With TASK, we obtain for Sb2SO6 in Ccce, #68 (fixed Sb2SeO6 cell) a strong-absorption onset (α = 10 μm⁻¹) of 3.988 eV, a reflectance R at λ = 589 nm of 14.25 %, a refractive index at a wavelength of 589 nm of 2.213, an extinction coefficient κ (λ = 589 nm) of 0.000, a refractive index at a wavelength of 193 nm of 2.333 and an extinction coefficient κ (λ = 193 nm) of 1.337.

When CoPd (alloy, Fm-3m) is measured, the saturation moment per atom is 1.165 μB (magnetic induction). With DFT (r2SCAN), we obtain for CoPd in R-3m, #166 a magnetization M of 1.11 μ_B/atom.

With hybrid DFT (HSE06), we obtain for CoPt2Cu in P4/mmm, #123 a theoretical Eg of 0.00 eV.

With PET-MAD-S 1.6 (machine-learned potential), we obtain for Ag2CuAsTe4 in I-4 an incompressibility of 45 GPa.